Formula & Space group & Theory & Formation energy [eV per atom] & lab value \\
\hline
RbLaTa2O7 & P4/mmm & HSE06 & -3.0 & - \\
LiMoCl4 & P2/c & r2SCAN+rVV10 & -1.5 & - \\
rhombohedral CsSr$_2$TcO$_6$ & No. 146 & r2SCAN & -2.2 & - \\
orthorhombic LiBiFe$_2$O$_6$ & No. 43 & r2SCAN+U & -1.4 & - \\
NaNbMo2Se3 & P21/m & r2SCAN & -0.8 & - \\
cubic potassium cadmium fluoride & - & PBE0 & -2.5 & - \\
triclinic AgMn(CO$_3$)$_2$ & No. 2 & r2SCAN+U & -1.5 & - \\
cubic NaAg$_3$HfTe$_4$ & No. 215 & r2SCAN+rVV10 & -0.5 & - \\
Tl2MoCl6 & I4/mmm & r2SCAN+U+rVV10 & -1.2 & - \\
tetragonal BaSrMo$_2$O$_8$ & No. 82 & HSE06 & -2.6 & - \\
hexagonal Hf$_3$Ni$_2$IrAl$_3$ & No. 189 & r2SCAN & -0.8 & - \\
CsCu2Cl3 & Cmcm & r2SCAN & -1.2 & - \\
Ca3Al2N4 & C2/c & r2SCAN & -1.3 & - \\
orthorhombic iodine heptafluoride & No. 41 & r2SCAN+rVV10 & -1.5 & - \\
RbTaSe3 & P63mc & r2SCAN+rVV10 & -1.1 & - \\
monoclinic Ac$_2$HAsO$_2$ & No. 8 & r2SCAN & -2.4 & - \\
monoclinic Li$_6$Mn$_4$As$_5$ & No. 5 & r2SCAN & -0.7 & - \\
cubic GaCr$_4$Se$_8$ & No. 216 & PBE & -0.5 & - \\
rhombohedral La$_2$OS & No. 166 & PBE & -2.4 & - \\
CaRuRh2Si2 & Imma & r2SCAN & -0.8 & - \\
LiAlSi & F-43m & PBE & -0.2 & - \\
HfOSe & P4/nmm & r2SCAN & -2.6 & - \\
triclinic NdCuW$_2$O$_8$ & No. 2 & r2SCAN & -2.4 & - \\
La5Bi3 & P63/mcm & r2SCAN & -1.0 & - \\
orthorhombic iron sesquioxide & No. 33 & r2SCAN+U+rVV10 & -1.7 & formation enthalpy = -797.9 kJ/mol (acid solution calorimetry) \\
cubic RbMgAlF$_6$ & No. 216 & r2SCAN0 & -3.8 & - \\
tetragonal ZnGaAlTe$_4$ & No. 82 & r2SCAN & -0.5 & - \\
trigonal bismuth orthovanadate & No. 150 & PBE & -1.9 & - \\
trigonal tellurium disulfide & No. 164 & r2SCAN+rVV10 & 0.1 & - \\
triclinic V$_8$O$_9$ & No. 2 & r2SCAN+U & -2.2 & - \\
tetragonal Nb$_2$Ir$_2$InSb & No. 122 & PBE & -0.4 & - \\
tetragonal lithium hydride & No. 136 & PBE & -0.4 & LiH (NaCl type, Fm-3m): formation enthalpy = -21.67 kcal/mol \\